{"compound": "TlGaSeTe", "space_group": "R3m", "system": "sheet, 2 layers", "method": "PBE+D3(BJ)", "mean distance to the nearest neighbour [Å]": 2.672, "height between the outermost atoms [Å]": 13.51, "mean spacing of the layers [Å]": 8.252}
{"compound": "rhombohedral BiSbSe3", "space_group": "No. 160", "method": "PBEsol+D3", "bulk modulus [GPa]": 52}
{"compound": "B32 NaTl(0 0 1)", "system": "9.6 Å thick film", "method": "r2SCAN+SOC", "remark": "doubtful", "density of states within about 0.2 eV of the Fermi level [states/eV per atom]": 0.470}
{"compound": "NiPdCo4S8", "space_group": "F-43m", "method": "r2SCAN", "density of states within about 0.4 eV of the Fermi level [states/eV per atom]": 0.527, "energy of mixing from NiCo2S4 and PdCo2S4 in the I41/amd structure [meV/atom]": 7.787}
{"compound": "monoclinic HfO2", "space_group": "P21/c", "system": "(010) surface, 10.3 Å film", "method": "HSE06@PBE", "ionization energy [eV]": 4.84}
{"compound": "hcp Zn(10-10)", "space_group": "No. 194", "system": "9.1 Å thick film", "lab value": "Zn (P63/mmc): mean surface energy = 0.83 J/m² (solid at melting point)", "method": "PBE+D4", "remark": "doubtful: it includes the strain energy of another functional's geometry", "surface energy [J/m2]": 0.99}
{"compound": "hexagonal SnC", "space_group": "No. 186", "system": "neutral Sn vacancy (V_{Sn}) (site 2 of 2), supercell of 32 atoms", "method": "HSE03", "remark": "doubtful: the moment doesn't fit the electron count, so bands are partly filled on this k-mesh", "calculated widest gap near the Fermi level [eV]": 0.309, "calculated gap between filled and empty levels [eV]": 0.000, "net spin moment of the cell [μB]": 1.498, "largest spin moment on one atom [μB]": 0.386}
{"compound": "Al5GaN6", "space_group": "P3m1", "method": "PBEsol", "lattice constant a [Å]": 3.125, "lattice constant c [Å]": 15.07}
{"compound": "PtTe2", "space_group": "P-3m1", "system": "neutral Te-on-Pt antisite, 27-atom cell, Te-rich", "method": "PBE+D3(BJ)", "remark": "doubtful", "defect formation energy [eV]": 0.83}
{"compound": "trigonal TiO2", "space_group": "No. 154", "lab value": "TiO2 (P42/mnm): volume = 10.38 Å³/atom (diffraction)", "method": "r2SCAN", "volume [Å³/atom]": 19.8}
{"compound": "trigonal In3AsSb2(11-20)", "space_group": "No. 156", "system": "4.5 Å thick film", "method": "PBEsol", "surface energy [J/m2]": 0.38}
{"compound": "Si2CO6", "space_group": "C2", "system": "B substituting for C, 25% B", "method": "PBEsol+D3(BJ)", "net spin moment of the cell [μB]": 0.972, "largest spin moment on one atom [μB]": 0.211}
{"compound": "orthorhombic VC", "space_group": "No. 71", "method": "PBEsol", "density of states within about 0.4 eV of the Fermi level [states/eV per atom]": 0.539, "Drude plasma energy (mean over directions) [eV]": 6.266, "resistivity times mean free path, ρλ (mean over directions) [10⁻¹⁶ Ω m²]": 6.289}
{"compound": "cuprite Cu2O", "system": "neutral Cu vacancy (V_{Cu}), supercell of 24 atoms", "method": "PBE", "mean outward shift of the defect site's first shell of neighbours [Å]": -0.113, "largest shift of a host atom [Å]": 0.113}
{"compound": "trigonal Sc2Ge2SeS4", "space_group": "No. 156", "method": "PET-OMat-S (machine-learned potential)", "remark": "doubtful: it includes the strain energy of another functional's geometry", "energy of formation [eV/atom]": -1.06}
{"compound": "orthorhombic PtCo2Si6(0 0 1)", "space_group": "No. 71", "system": "17.3 Å thick film", "method": "r2SCAN", "density of states within about 0.2 eV of the Fermi level [states/eV per atom]": 0.349}